Computed values

compound & symmetry & system & experiment & functional & result \\
\hline
C$_{16}$H$_{11}$BrO & P2$_{1}$/c & at 1 GPa & - & TASK & computed direct gap E$_{g}$,dir 2.310 eV \\
ordered Cs$_{0.5}$K$_{0.5}$GeSb & P3m1 & - & - & r2SCAN & computed direct gap E$_{g}$,dir 0.446 eV \\
C$_{10}$H$_{4}$As$_{2}$S$_{2}$ & P2$_{1}$/c & - & - & HSE06+D3(BJ) & computed direct gap E$_{g}$,dir 2.004 eV; direction-averaged hole mass m$_{h}$ (harmonic mean) 4.125 m_0 \\
ordered WS$_{0.5}$SeTe$_{0.5}$ & P3m1 & +1.6% biaxial strain in the (0001) plane & - & HSEsol & computed direct gap E$_{g}$,dir 1.047 eV \\
BeZnSe$_{2}$ & Cm & - & - & HSE06 & computed direct gap E$_{g}$,dir 3.465 eV \\
La4Ti3O12 & R-3 & +3.6% shear strain between [11-20] and [1-100] & unstrained La4Ti3O12 (R-3): band gap = 3.95 eV (powder, diffuse reflectance onset) & HSE06 & computed direct gap E$_{g}$,dir 4.439 eV \\
Zr3TiO8 & P-43m & -1.2% biaxial strain in the (001) plane & - & HSE06 & computed direct gap E$_{g}$,dir 5.242 eV; energy relative to the unstrained structure 4.812 meV per atom; direction-averaged in-plane stress σ$_{ip}$ (positive for tension) -5.633 GPa \\
Y$_{2}$SeO$_{6}$ & I$\bar{4}$2m & -3% biaxial strain in the (110) plane & - & rMGGAC & computed direct gap E$_{g}$,dir 4.666 eV \\